K2Si4O9 (P-1): theory against experiment

Formation energy. In the lab it is -4315.8 kJ/mol, or -2.982 eV/atom (formation enthalpy, triclinic, 298 K) and -4310 kJ/mol, or -2.98 eV/atom (formation enthalpy, 298 K, thermochemical tables). Calculations give -2.755 eV/atom with HSE06 and -2.861 eV/atom with r2SCAN.